DFT results

When ZnTe (space group P6422) (+0.75% biaxial strain in the (0001) plane) is calculated with DFT-r2SCAN, the volume per atom is 25.9 Å3/atom. When unstrained ZnTe (F-43m) is measured, the volume is 28.08 Å³/atom (diffraction). We ran DFT-PBEsol on Ta<sub>2</sub>RuFePb<sub>4</sub>O<sub>12</sub> (space group I4/mmm, tetragonal) (-3% strain applied along the [100] axis) and found that its cell length c is 16.17 angstrom, its density is 10.14 g cm⁻³, its mean NN distance is 2.106 angstrom, its min. Pb–1NN distance is 2.641 angstrom, its distance from lead to the furthest atom in its first coordination sphere is 3.017 angstrom and its strain averaged over the two transverse directions is 1.069 %. When kalsilite AlKSiO<sub>4</sub> (space group P31c, trigonal) (biaxially strained by -2% in the (0001) plane) is calculated with DFT-PBEsol, the wavenumber of the lowest-lying optical phonon at the Brillouin zone centre (negative if imaginary) is 31.27 cm⁻¹, the average electronic part of the relative permittivity is 2.514, the mean long-wavelength refractive index is 1.586 and the extraordinary minus ordinary refractive index is 0.004. In experiments on unstrained AlKSiO4 (kaliophilite), the refractive index is 1.532 (at 589 nm) and the size of the birefringence is 0.005 (single crystal, at 589 nm). We ran PBE+SOC on a sheet of ordered W<sub>0.5</sub>Mo<sub>0.5</sub>Se<sub>2</sub> (strained +2% along both in-plane axes) and found that its EA is 4.10 eV. We ran HSE06@PBE on TlO<sub>4</sub>Cl (space group F-43m, cubic) (+2.25% biaxial strain in (110), no Poisson relaxation) and found that its calculated E<sub>g</sub> is 6.12 eV. We ran GFN1-xTB (tight binding) on ordered Ge<sub>0.75</sub>Si<sub>0.25</sub> (space group P6<sub>3</sub>mc, hexagonal) (biaxially strained by -1.6% in the (0001) plane) and found that its E<sub>strain</sub> is 6.040 meV per atom and its average in-plane normal stress (+ tensile, − compressive) is -2.613 GPa. We ran PET-OMat-S (machine-learned potential) on Ba<sub>2</sub>FeTaO<sub>6</sub> (barium iron tantalum oxide) (space group P4/mmm, tetragonal) (remark: not the ground state) and found that its wavenumber of the lowest-lying optical phonon at the Brillouin zone centre (negative if imaginary) is 57.52 cm⁻¹. When SrZnTaO4 (space group I4mm) is calculated with revPBE, the formation energy from the elements is -2.26 eV atom⁻¹. We ran DFT-PBEsol on RuNiSi<sub>4</sub> (ruthenium nickel silicide) (space group R-3m, rhombohedral) (at 2.5 GPa) and found that its volumetric change is -1.454 %. When pyrochlore Mn<sub>2</sub>Y<sub>2</sub>O<sub>7</sub> (+1.5% biaxial strain in (001), no Poisson relaxation) is calculated with DFT-PBEsol (remark: doubtful), the hole effective mass (harmonic mean over directions) is 1.939 m_0. We ran DFT-PBEsol on ordered GaP<sub>0.5</sub>Sb<sub>0.5</sub> (space group R3m, rhombohedral) (lattice parameters set to In<sub>2</sub>PSb values) and found that its mean NN distance is 2.586 angstrom and its ⟨d<sub>NN</sub>⟩ (Ga site, 4-fold coordination) is 2.687 angstrom. We ran DFT (LDA) on Zr<sub>2</sub>TiC (zirconium titanium carbide) (space group P6<sub>3</sub>/mmc, hexagonal) (biaxially strained by +1.6% in the (0001) plane) and found that its electronic density of states near the Fermi level (within about 0.2 eV) is 0.643 states/eV per atom. When ordered Hf<sub>0.5</sub>Zr<sub>0.5</sub>N (space group P-6m2, hexagonal) (biaxially strained by +2.25% in the (10-10) plane) is calculated with DFT-PBEsol, the electronic density of states near the Fermi level (within about 0.2 eV) is 0.282 states/eV per atom, the E<sub>strain</sub> is 20.21 meV per atom and the average in-plane normal stress (+ tensile, − compressive) is 12.14 GPa. When tetragonal MoSi<sub>2</sub> is calculated with optB88-vdW, the wavenumber of the lowest-lying optical phonon at the Brillouin zone centre (negative if imaginary) is 259.9 cm⁻¹. We ran MACE-MPA-0+D3(BJ) (machine-learned potential) on ordered Mg<sub>0.5</sub>Zn<sub>0.5</sub>O (space group R-3m, rhombohedral) and found that its volume per atom is 9.6 Å3/atom. When CoNi<sub>3</sub>Si<sub>8</sub> (cobalt nickel silicide) (space group Cmmm, orthorhombic) is calculated with DFT-PBEsol, the a is 7.577 angstrom, the unit-cell parameter b is 10.67 angstrom, the cell length c is 3.794 angstrom, the density is 4.976 g cm⁻³, the mean NN distance is 2.301 angstrom and the min. Si–1NN distance is 2.287 angstrom. When Pb<sub>2</sub>BiTaO<sub>6</sub> (lead bismuth tantalum oxide) (space group Pmm2, orthorhombic) is calculated with DFT-PBEsol (remark: doubtful: it includes the strain energy of another functional's geometry), the formation energy from the elements is -1.77 eV atom⁻¹. When Pt (space group Fm-3m) is calculated with revTPSS, the bulk modulus B<sub>0</sub> is 291 GPa. Experiment gives it a bulk modulus of 278 GPa. We ran DFT-PBEsol on MgSnSiGeN<sub>4</sub> (space group Cm, monoclinic) (biaxially strained by -1% in the (001) plane) and found that its volume per atom is 12.4 Å3/atom. When ordered Hf<sub>0.5</sub>Zr<sub>0.25</sub>Ti<sub>0.25</sub>O<sub>2</sub> (space group P-42m, tetragonal) (-1% strain applied along the [110] axis) is calculated with MACE-MPA-0 (machine-learned potential), the E<sub>strain</sub> is -0.045 meV per atom and the uniaxial stress (tension positive) is 0.091 GPa. We ran PBE+D3(BJ) on ordered Ga<sub>0.75</sub>Al<sub>0.25</sub>P (space group Pmm2, orthorhombic) (-3% strain applied along the [001] axis) and found that its volume per atom is 20.4 Å3/atom. When Al3B5N8 (space group Imm2) is calculated with rev-vdW-DF2, the a is 2.703 angstrom, the unit-cell parameter b is 24.81 angstrom, the cell length c is 4.849 angstrom, the density is 2.524 g cm⁻³, the mean NN distance is 1.523 angstrom and the min. N–1NN distance is 1.376 angstrom. We ran DFT-PBEsol on YTaAg<sub>3</sub>Ga<sub>3</sub> intermetallic (space group P-4m2, tetragonal) (+1.5% biaxial strain in (110), no Poisson relaxation) (remark: doubtful) and found that its electronic density of states near the Fermi level (within about 0.2 eV) is 0.545 states/eV per atom. We ran DFT-PBE on face-centered cubic Mo (remark: doubtful: the cell is unstable against strain in DFT) and found that its C11 is 108.1 GPa, its C12 is 306.6 GPa and its C44 is -8.84 GPa.